Computed values

When Al2 Ga1 P3 (P3m1, No. 156) is calculated with PBE, the computed band gap is 1.6 eV.
We ran PBE on the Hf1 Ni1 Si2(1 0 0) surface (Pmn21, No. 31) (7.7 Å thick film) and found that its vacuum work function is 4.1 eV.
When a neutral Cu interstitial in HfPtSe4 (P-3m1) (24-atom cell, from the pure elements) is calculated with SevenNet-l3i5 (machine-learned potential) (remark: doubtful: it includes the strain energy of another functional's geometry), the defect formation energy is 0.3 eV.
We ran HSEsol on TiO2-II and found that its computed maximum gap around the Fermi energy is 4.084 eV and its computed electronic gap between occupied and empty levels is 4.084 eV. When TiO2 (Pbcn) is measured, the band gap is 3.18 eV (powder, nanostructure, valence-loss EELS and UV-VIS diffuse reflectance).